Relaxed structures from a DFT study of In2O3 (Ia-3) with Mo on 6.25% of the In sites (1.9×10²¹ cm⁻³); periodic array of neutral dopants, site beside 6 O, at the undoped r2SCAN lattice

They can include metastable forms, forms that only their symmetry keeps from distorting, and reference structures, such as a clean host or a free molecule. Many lattices were held, and may come from another functional.

A doped cell (In15MoO24), relaxed in r2SCAN on the undoped crystal's lattice:
{"group": "R-3", "cell": {"a": 14.364, "c": 8.796}, "sites": [["In", "9e", 0, 0.5, 0], ["In", "18f", 0.0132, 0.7728, 0.0202], ["In", "18f", 0.071, 0.1758, 0.6456], ["Mo", "3a", 0, 0, 0], ["O", "18f", 0.001, 0.2704, 0.7393], ["O", "18f", 0.0095, 0.4816, 0.752], ["O", "18f", 0.0633, 0.1648, 0.3919], ["O", "18f", 0.068, 0.9245, 0.8861]]}
